Calculated properties

SrB12 [Fm-3m] | DFT-PBE | mean atomic volume 8 A^3/atom
Li2MgPd3In2 [R3m] | r²SCAN+rVV10 | mean atomic volume 16 A^3/atom
Tl5Ag9Se6 [P312] | DFT-PBE | mean atomic volume 25 A^3/atom
barium zinc tungstate [R-3m] | DFT-PBEsol | mean atomic volume 14 A^3/atom [expt.: Ba2ZnWO6 (Fm-3m): volume = 13.37 Å³/atom (diffraction)]
CsRb2InF6 [Pc] | DFT (r2SCAN) | mean atomic volume 21 A^3/atom
Rb3Co2O5 [P21/m] | r²SCAN+U | mean atomic volume 19 A^3/atom
BiSnI2 [R-3m] | r²SCAN+rVV10 | mean atomic volume 40 A^3/atom
(PCl3)(P4O9) [Cm] | r²SCAN+D4 | mean atomic volume 19 A^3/atom
NaRhAs [I4/mmm] | DFT (r2SCAN) | mean atomic volume 19 A^3/atom
Ni3O2(BO3) [P2/m] | r²SCAN+U | mean atomic volume 9 A^3/atom
Sc2Pt2Ge [P4/mbm] | DFT (r2SCAN) | mean atomic volume 18 A^3/atom
TlAu2VO4 [P-421c] | DFT (r2SCAN) | mean atomic volume 19 A^3/atom
Zr3O4TeS [P4/nmm] | r²SCAN+rVV10 | mean atomic volume 15 A^3/atom
LiCrCl2F2 [P-421m] | r²SCAN+U | mean atomic volume 16 A^3/atom
LiMg2Sn [F-43m] | DFT (r2SCAN) | mean atomic volume 21 A^3/atom
zirconium(I) chloride [R-3m] | DFT (LDA) | mean atomic volume 21 A^3/atom [expt.: volume = 22.37 Å³/atom (diffraction)]